DFT results

Crystal & Space group & Case & expt. & Functional & Remark & Result \\
\hline
CsRb3P2Br10 & Pmm2 & at 1 GPa & - & DFT-PBEsol & doubtful & electron effective mass 0.56 m_e \\
Zn$_{5}$SeTe$_{4}$ & #119 & - & - & Stillinger-Weber (force field) & - & volume 27.2 Å³/atom \\
Cr$_{2}$LuBaO$_{6}$ & #1 & - & - & DFT-r2SCAN & - & largest spin moment on one atom 2.730 μB \\
Ga4NP3 & P3m1 & -1% uniaxial strain along [1-100] & - & DFT-PBEsol & - & reflectance at 589 nm 30.80 %; refractive index at 589 nm 3.480; extinction coefficient at 589 nm 0.217; refractive index at 193 nm 1.549; extinction coefficient at 193 nm 2.794 \\
Pd$_{15}$Nb$_{2}$HfSi$_{3}$ & #65 & +1.6% uniaxial strain parallel to [010] & - & DFT-r2SCAN & - & density of states within about 0.4 eV of the Fermi level 0.601 states/eV per atom; energy relative to the unstrained cell 2.102 meV/atom; uniaxial stress, positive in tension 2.684 GPa \\
PrRbSe$_{2}$ & #166 & 2 GPa & - & DFT-r2SCAN & - & spin polarisation near the Fermi level 100 % \\
MoSc$_{2}$S & #166 & - & - & DFT-HSE06 & - & magnetic moment 0.43 μB/atom \\
C$_{12}$H$_{10}$Cl$_{2}$ZnN$_{2}$O$_{4}$ & #2 & -1.5% uniaxial strain parallel to [100] & - & HSE06+D3 & - & calculated smallest direct gap 3.943 eV; energy relative to the unstrained cell 0.334 meV/atom; uniaxial stress, positive in tension -0.468 GPa \\
Ag$_{2}$MgGeSe$_{4}$ & #5 & - & - & DFT-r2SCAN & - & lattice constant a 8.517 Å; lattice constant b 11.37 Å; lattice constant c 6.023 Å; density 5.059 g/cm³; mean distance to the nearest neighbour 2.472 Å \\
AgBiSb2Te4 & Fmmm & - & - & AM05 & - & density of states within about 0.4 eV of the Fermi level 0.455 states/eV per atom \\
Ir$_{4}$N & #221 & - & - & DFT-PBEsol & doubtful: two programs disagree under PBEsol & bulk modulus 340 GPa \\
AgCNS & C2/c & -3% uniaxial strain along [100] & AgCNS (C2/c): a = 8.792, b = 7.998, c = 8.207 Å (293 K, X-ray diffraction, on the paper's own axes); unstrained AgCNS (C2/c): density 3.746 g/cm³ & DFT-r2SCAN & - & lattice constant a 8.403 Å; lattice constant b 8.186 Å; lattice constant c 8.260 Å; density 3.886 g/cm³; mean distance to the nearest neighbour 1.524 Å; shortest distance from S to its first shell of neighbours 1.638 Å \\
Cs2FeBrF6 & I4/mmm & -2.4% uniaxial strain along [110] & - & DFT-PBEsol & - & magnetic moment 0.50 μB/atom \\
AuRh$_{4}$Mn & #2 & - & - & PBEsol+DMFT & - & largest lasting moment of a d shell in the paramagnet 3.551 μB; largest instantaneous moment of a d shell 3.738 μB \\
AlBPSb & #6 & under biaxial strain of -3% in the (001) plane & - & PET-OMAD-S (machine-learned potential) & - & volume 18.1 Å³/atom \\
Ta$_{3}$TiSSe$_{7}$ & #6 & - & - & DFT-r2SCAN & doubtful: it includes the strain energy of another functional's geometry & formation energy -1.00 eV/atom \\